Formula; Symmetry; System; Functional; Remark; Result; lab value
Ruddlesden-Popper Ba2ZrO4; -; -; HSE06 hybrid DFT; -; "calculated direct gap Eg^dir 4.79 eV; calculated electronic band gap Eg with SOC included 4.60 eV"; -
Er3GaS6; Pnnm, No. 58; -; r2SCAN meta-GGA; 4f moments left out; magnetic moment per atom 0.00 μB/atom; -
Sr2Al3Ge; R-3m, No. 166; -; r2SCAN meta-GGA; -; calculated electronic band gap 0.00 eV; -
KTlSnSe5; I4/mcm; -; r2SCAN+rVV10; -; ΔHf -0.56 eV/atom; -
C3AsN3F8; C2/c; (111) surface; r2SCAN+rVV10; perhaps lowered by a distortion; surface energy 0.11 J/m2; -
Sc5Ge2; C2/c, No. 15; (111)-oriented surface; r2SCAN meta-GGA; on (111), next to Sc; "kinetic barrier to dissociation of surface-bound NH3 with the r2SCAN meta-GGA 0.73 eV; DFT-r2SCAN energy of side-by-side NH3 dissociation products -2.57 eV; r²SCAN transition state energy for dissociative chemisorption of NH3 -0.439 eV"; -
HoCoGe; Pnma, No. 62; -; r2SCAN meta-GGA; -; compression modulus 86 GPa; -
Dy5Zn3; I4/mcm, No. 140; (310)-oriented surface; r2SCAN meta-GGA; -; surface energy 1.15 J/m2; -
Hf3TiN2; Pm; slab: large; r2SCAN meta-GGA; −3.07 eV on another face; r²SCAN adsorption energy of F -3.524 eV; -
Sr3B2S6; R-3c; -; r2SCAN meta-GGA; -; ΔHf -1.60 eV/atom; -
monoclinic RbTaO3; -; -; r2SCAN+rVV10; -; V/N 16.4 Å³ per atom; volume 16.53 Å³/atom (diffraction)
Ba2CaSeO6; Fm-3m, No. 225; pH: 7; a Pourbaix diagram (r2SCAN, with tabulated energies of ions and oxides); -; "thermodynamic driving force for aqueous decomposition at pH 7 and a potential of 1.23 V 0.37 eV/atom; fraction of atoms, not counting oxygen and hydrogen, that pass into solution or the gas phase at pH 7 and a potential of 1.23 V 100 %; volume of oxygen-bearing solid decomposition products relative to the original volume at 1.23 V and pH 7 0.0"; -
HgIn4Te3; P-3m1, No. 164; -; r2SCAN+rVV10; -; "D_calc 6.29 g/cm³; energy relative to competing phases 117 meV atom⁻¹; cohesive energy Ec 2.57 eV/atom; electronic DOS g(EF) 0.25 per eV per atom"; -
Sc3ZnO; Pm-3m; -; r2SCAN meta-GGA; -; magnetic moment per atom 0.00 μB/atom; -
Sc6Mg3O; R-3m; -; r2SCAN meta-GGA; -; "crystal elongation from the Wulff construction 1.03; flatness of the equilibrium crystal shape 1; fraction of the Wulff shape covered by the predominant {hkl} family 44 %; surface energy weighted by Wulff facet area fractions 1.007 J/m2; formation energy of a 5 nm nanoparticle -0.425 eV/atom; equilibrium morphology sphericity 0.94"; -
stannite Cu2ZnGeS4; -; -; r2SCAN+rVV10; -; "D_calc 4.46 g/cm³; energy relative to competing phases -2 meV atom⁻¹; cohesive energy Ec 3.84 eV/atom"; density 4.354 g/cm³ (stannite, 300 K, X-ray)
Pb2ZrTiO6; I4mm; -; r2SCANh; -; "calculated direct gap Eg^dir 3.86 eV; calculated electronic band gap Eg with SOC included 3.14 eV; D_calc 8.00 g/cm³; energy relative to competing phases 35 meV atom⁻¹"; -
IrVO5; C2/c, No. 15; -; r2SCAN meta-GGA; -; ΔHf -1.58 eV/atom; -
Bi3RuO7; C222_1, No. 20; -; r2SCAN meta-GGA; -; "largest atom-resolved magnetic moment 1.32 μ_B; Js 0.00 T; energy of the lowest non-ferromagnetic order relative to the ferromagnetic state -164 meV per magnetic atom"; -
fergusonite DyNbO4; -; -; r2SCAN meta-GGA; -; V/N 12.3 Å³ per atom; -
Cs2HfF6; P-3m1, No. 164; -; HSE06 hybrid DFT; -; magnetic moment per atom 0.00 μB/atom; -
bcc Fe; Im-3m, No. 229; (310)-oriented surface; r2SCAN meta-GGA; -; surface energy 2.48 J/m2; Fe (α (bcc), Im-3m): mean surface energy 2.2 J/m²
ZrGeTe; P4/nmm, No. 129; -; r2SCAN+rVV10; -; "surface energy weighted by Wulff facet area fractions 0.55 J/m2; fraction of the Wulff shape covered by the predominant {hkl} family 68 %; flatness of the equilibrium crystal shape 4.72; crystal elongation from the Wulff construction 1; equilibrium morphology sphericity 0.64; formation energy of a 5 nm nanoparticle -0.771 eV/atom"; -
NaAg7Cr8Hf8S32; Fmm2, No. 42; (001)-oriented surface; r2SCAN meta-GGA; -; surface energy 0.63 J/m2; -
Rh5Pt4; I4/mmm, No. 139; -; r2SCAN meta-GGA; the magnetic order is undecided; "largest atom-resolved magnetic moment 0.63 μ_B; Js 0.35 T; magnitude of the spin polarization at the Fermi level 31 %; energy of the lowest non-ferromagnetic order relative to the ferromagnetic state 2 meV per magnetic atom"; -
HgB4O7; Pmn2_1, No. 31; -; HSE06 hybrid DFT; -; calculated electronic band gap 3.57 eV; -
Ti6C; P-31m, No. 162; (0001)-oriented surface; r2SCAN meta-GGA; -; vacuum work function 4.51 eV; -
matlockite-type SrClF; -; -; r2SCAN+rVV10; -; V/N 19.4 Å³ per atom; volume 19.74 Å³/atom (diffraction)
ZnTi4N3; P6_3/mmc, No. 194; -; DFT (PBEsol); -; magnetic moment per atom 0.00 μB/atom; -
K2TeO4; P2_1/c, No. 14; -; r2SCAN meta-GGA; -; ΔHf -1.53 eV/atom; -
Hf5TiC5; C2/m; -; the RPA on formation and cohesion (on r2SCAN's orbitals); -; E_coh (RPA) 7.43 eV/atom; -
Co7Pt3; C2/m, No. 12; -; r2SCAN+rVV10; -; "D_calc 13.47 g/cm³; energy relative to competing phases 44 meV atom⁻¹; cohesive energy Ec 5.41 eV/atom; electronic DOS g(EF) 0.70 per eV per atom"; -